ScMnGe2Si (Cmmm) / PBE / maximum site-projected spin moment 0.000 μ_B
cubic TiNi4SiO8 (F-43m) / vdW-DF2 / maximum site-projected spin moment 1.554 μ_B
orthorhombic TaVO4 (Pnc2) / PBEsol (remark: doubtful) / maximum site-projected spin moment 1.432 μ_B
monoclinic FeVP2S6 (C2) / r2SCAN+rVV10 / maximum site-projected spin moment 3.282 μ_B
monoclinic MnBiO3 (C2/m) / rev-vdW-DF2 / maximum site-projected spin moment 2.525 μ_B [observed: MnBiO3 (monoclinic perovskite, C2): ordered moment = 3.2 μB (for Mn, 20 K, neutron powder diffraction)]
orthorhombic Mn4O3F5 (Imm2) / PBE+U / maximum site-projected spin moment 4.350 μ_B
Sr3ZrMn2O9 (P63/mmc) / PBE+U / maximum site-projected spin moment 2.990 μ_B
NiO (R-3m) / LDA / maximum site-projected spin moment 1.225 μ_B [observed: ordered moment = 2 μB (rhombohedral, for Ni, neutron diffraction)]
VCuCl2F (C2/m), at 4.5 GPa / r2SCAN / maximum site-projected spin moment 2.572 μ_B
tetragonal OsCaO2Se (P4/mmm), at the lattice parameters of CaOsO2S / PBE / maximum site-projected spin moment 0.099 μ_B
orthorhombic NiMnCoO4 (Imma) / r2SCAN / maximum site-projected spin moment 3.080 μ_B
InGaV2O8 (P-3m1) / r2SCAN / maximum site-projected spin moment 0.000 μ_B
rhombohedral Co6Fe6LaB6 (R-3m) / PBE / maximum site-projected spin moment 1.150 μ_B
hexagonal Al3Gd2Mg (P6_3/mmc) / PBE+U / maximum site-projected spin moment 7.070 μ_B
Cd3CoSe2S2 (Amm2), spins alternating (001) planes / PBE / maximum site-projected spin moment 2.275 μ_B / energy difference ΔE relative to the calculation started from ferromagnetic (FM) order -32.31 meV per Co atom
tetragonal Ni2Rb3F7 (I4/mmm) / r2SCAN / maximum site-projected spin moment 1.740 μ_B
cubic CrK3F6 (Fm-3m) / LDA / maximum site-projected spin moment 2.955 μ_B
K3B2V3O12 (P-62m) / r2SCAN / maximum site-projected spin moment 0.000 μ_B
CoClBr, sheet / PBE / maximum site-projected spin moment 2.444 μ_B / mean in-plane stiffness (2D Young's modulus) 28.75 N/m
rhombohedral CrAgS2 (R3m), under biaxial strain of +2% in the (0001) plane / PBE / maximum site-projected spin moment 3.258 μ_B / energy relative to the unstrained structure 5.328 meV atom⁻¹ / avg. in-plane stress (+ = tension) 2.256 GPa [observed: unstrained CrAgS2 (R3m): ordered moment = 2.66 μB (for Cr, 1.5 K, neutron powder diffraction)]
trigonal Cr3AgYO8 (P3m1) / PBE+U / maximum site-projected spin moment 2.510 μ_B
orthorhombic ZrCrO3 (Pnma) / r2SCAN+rVV10 (remark: not the ground state) / maximum site-projected spin moment 3.673 μ_B
tetragonal MnTiSr2O6 (P4/mmm) / PBEsol (remark: not the ground state) / maximum site-projected spin moment 2.589 μ_B
rhombohedral Ni3FeLi4O8 (R-3m) / r2SCAN / maximum site-projected spin moment 3.710 μ_B
rhombohedral VTiO3 (R3c), under biaxial strain of +2% in the (10-10) plane / r2SCAN / maximum site-projected spin moment 2.149 μ_B / energy relative to the unstrained structure 7.849 meV atom⁻¹ / avg. in-plane stress (+ = tension) 6.349 GPa
orthorhombic SnFeCu2S4 (Fmm2), under biaxial strain of +3% in the (001) plane / LAK / maximum site-projected spin moment 3.434 μ_B
tetragonal MnPbCa2O6 (I4/m) / PBEsol / maximum site-projected spin moment 2.692 μ_B
tetragonal NdLaAg2O4 (I-4m2) / PBEsol / maximum site-projected spin moment 2.740 μ_B
tetragonal NiNaKF4 (P4/mmm) / r2SCAN / maximum site-projected spin moment 1.730 μ_B
hexagonal CdNiCs6O2 (P-6m2), under biaxial strain of -1.5% in the (10-10) plane / r2SCAN / maximum site-projected spin moment 1.021 μ_B
rhombohedral MnGeO3 (R3c), pressure: 7.5 GPa / mBJ (remark: not the ground state) / maximum site-projected spin moment 4.533 μ_B [observed: MnGeO3 (orthopyroxene (enstatite type), Pbca) at ambient pressure: ordered moment = 4.27 μB (for Mn, 1.1 K, second Mn sublattice, neutron diffraction)]
rhombohedral Mn2Te3 (R-3c) / HSE06 / maximum site-projected spin moment 3.903 μ_B